First-principles data

Q: What does DFT-PBEsol give for alumotantite (AlTaO4) ((010) in-plane biaxial strain of -0.5%)?
A: The maximum first-shell bond length around tantalum is 2.077 Å and the out-of-plane strain normal to (010) is 0.415 %.

Q: What does MACE-MPA-0 (machine-learned potential) give for MgLa2GeO6 (space group P4/mmm)?
A: The atomic volume is 11.9 Å³/atom.

Task: estimate the DFT-PBEsol result for Cd3SeTe2 (space group I-4m2) (-3.6% strain along the [100] axis, no transverse cell relaxation).
Answer: calculated lowest direct bandgap 0.414 eV

Task: estimate the DFT-PBEsol result for CrTe2 (space group Pa-3) (ferromagnetic (001) planes stacked antiferromagnetically).
Answer: total magnetic moment per atom 0.00 μB per atom
As measured, CrTe2 (P-3m1) has a saturation moment per atom of 0.5667 μB.

Q: What does DFT (r2SCAN) give for SrTl (space group Pm-3m) ((001) in-plane biaxial strain of -1.2%)?
A: The density of states within about 0.2 eV of the Fermi energy is 0.512 states/eV per atom, the avg. Fermi velocity vF is 8.752 10⁵ m/s, the strain energy Es is 1.940 meV/atom and the half-trace of the in-plane stress tensor (compression negative) is -0.659 GPa.

Task: estimate the DFT (r2SCAN) result for 2H-WSe2 (space group P63/mmc) (+1.6% biaxial strain in the (0001) plane, other dimensions held).
Answer: calculated bandgap 0.99 eV
Experiment gives unstrained WSe2 (layered bulk crystal, P63/mmc) a band gap of 1.32 eV (scanning tunnelling spectroscopy).

Q: What does PBE0 give for AlBN2 (space group Pmm2) (external pressure of 3 GPa)?
A: The calculated lowest direct bandgap is 4.590 eV.

Q: What does DFT (r2SCAN) give for TaWMoN3 (space group R3)?
A: The atomic volume is 10.3 Å³/atom.

Task: estimate the DFT-PBE result for SnC (space group R3m) ((0001) in-plane biaxial strain of +0.75%).
Answer: calculated lowest direct bandgap 0.624 eV

Q: What does WC give for In2Ga2SbAs3 (space group Pm)?
A: The calculated bandgap is 0.00 eV.

Q: What does DFT (LDA) give for Ru3Co (space group P-6m2)?
A: The density of states within about 0.2 eV of the Fermi energy is 0.972 states/eV per atom, the avg. Fermi velocity vF is 4.420 10⁵ m/s, the spin polarization near EF is -4.95 % and the maximum local spin moment is 0.985 μB.

Task: estimate the DFT-PBE result for Ta2WCN2 (space group Pm).
Answer: lattice parameter a 5.187 Å, unit-cell edge length b 2.898 Å, lattice constant c 5.252 Å, density 14.16 g cm⁻³, average nearest-neighbor distance 2.087 Å and cell angle beta (conventional cell) 119.5 °

Task: estimate the DFT-PBE result for PbSnO3 (space group R32).
Answer: lattice parameter a 5.964 Å, lattice constant c 15.05 Å, density 8.038 g cm⁻³ and average nearest-neighbor distance 2.187 Å
When PbSnO3 (phase not stated) is measured, the density is 8.1 g/cm³.

Q: What does revPBE give for rock-salt SiC (space group Fm-3m) (remark: doubtful: it includes the strain energy of another functional's geometry)?
A: The ΔE relative to the ZB phase is 754.4 meV/atom.

Task: estimate the rev-vdW-DF2 result for HfTiGe2 (space group Pmmn).
Answer: density of states within about 0.4 eV of the Fermi energy 0.468 states/eV per atom

Q: What does DFT-PBEsol give for SnSi5 (space group P3m1) ((0001) in-plane biaxial strain of +1.2%)?
A: The frequency of the lowest Γ-point optical mode (negative values denote imaginary frequencies) is 64.13 cm⁻¹.

Task: estimate the PW91 result for SiTi (space group I-4m2).
Answer: density of states within about 0.2 eV of the Fermi energy 0.402 states/eV per atom and avg. Fermi velocity vF 3.829 10⁵ m/s

Task: estimate the PW91 result for AuInSe2 (space group P3m1).
Answer: E_form -0.28 eV atom⁻¹

Task: estimate the PET-OMAD-S (machine-learned potential) result for tetragonal BaTiO3 (space group P4mm) (external pressure of 2 GPa).
Answer: frequency of the lowest Γ-point optical mode (negative values denote imaginary frequencies) -107.4 cm⁻¹

Task: estimate the DFT-PBE result for LiNbP3O10H (space group C2) (remark: doubtful: it includes the strain energy of another functional's geometry).
Answer: E_form -1.97 eV atom⁻¹

Task: estimate the rSCAN result for LiFeSbO4 (space group Pnma) (remark: not the ground state).
Answer: total magnetic moment per atom 0.60 μB per atom

Task: estimate the DFT-PBE result for Heusler LiPd2Ge (space group Fm-3m).
Answer: E_form -0.59 eV atom⁻¹

Task: estimate the optB88-vdW result for Zr5Nb (space group Pmmm).
Answer: atomic volume 22.3 Å³/atom

Q: What does DFT-PBE give for AlN (space group F-43m)?
A: The density is 3.189 g cm⁻³, the average nearest-neighbor distance is 1.907 Å, the lattice parameter a is 4.403 Å and the ⟨d⟩ from the Al site to its 4 NNs is 1.907 Å.
In experiments on AlN (F-43m), a = 4.37 Å (zincblende). In experiments on AlN (wurtzite, P63mc), the density is 3.3 g/cm³ (298 K).